## Hf2Co2Au [P4/mbm], (100) surface, 6.9 Å film
r2SCAN meta-GGA results
computed energy gap: 0.00 eV

## (101̄1)-oriented Ag₂CaLi₂P₂ surface [R3̄m], 7.3 Å film
MS-B86bl results
CBM depth below vacuum: 2.77 eV

## V₂O₅ [P2₁/c], two-dimensional structure, 2 layers
HSE06+D3(BJ) results
CBM depth below vacuum: 5.92 eV
experimental value: V2O5 (Pmmn): electron affinity 6.46 eV

## PtCs₂F₆ [Fm3̄m]
r2SCAN meta-GGA results
lattice parameter a: 9.011 Å
volumetric mass density: 5.219 g/cm³
mean nearest-neighbour distance: 2.233 Å
minimum nearest-neighbour distance: 1.957 Å
experimental value: a = 9.055 Å (X-ray powder diffraction)